DFT results

Formula & Space group & System & Theory & Remark & Result & experiment \\
\hline
antiperovskite Sc3BIn & Pm-3m & - & MACE-MPA-0 (machine-learned potential) & - & mean atomic volume 20.1 A^3/atom & volume 18.96 Å³/atom (diffraction) \\
MnAl$_2$B$_6$ & R$\bar{3}$m & - & r2SCAN & - & calculated band gap 0.00 eV & - \\
LaMn$_2$Ge$_2$ & I4/mmm & strained +3.38% in shear between [001] and [100] & PBE & - & total magnetic moment per atom 0.80 μ_B/atom & unstrained LaMn2Ge2 (ThCr2Si2 type, I4/mmm): saturation moment per atom 0.6 μB (powder, 4.2 K, at 20 kOe, Faraday method) \\
CsHgBr$_3$ & Pm$\bar{3}$m & - & PBEsol & - & mean atomic volume 33.8 A^3/atom & volume 38.42 Å³/atom (diffraction) \\
Sr$_2$TiSnO$_6$ & Fm$\bar{3}$m & under biaxial strain of +2% in the (001) plane & PBE & doubtful & orientationally averaged effective hole mass (harmonic average) 1.162 m_0 & - \\
Al$_2$InGa$_3$As$_6$ & P31m & - & PBE+D3(BJ) & - & orientationally averaged effective hole mass (harmonic average) 0.127 m_0 & - \\
Sr3Fe2O5Br2 & I4/mmm & +2.25% uniaxial strain along [001] & LDA & - & total magnetic moment per atom 0.63 μ_B/atom & - \\
AgCuAl4 & P4/mmm & - & revPBE & - & DOS near E$_F$ (about ±0.2 eV) 0.329 states/eV per atom & - \\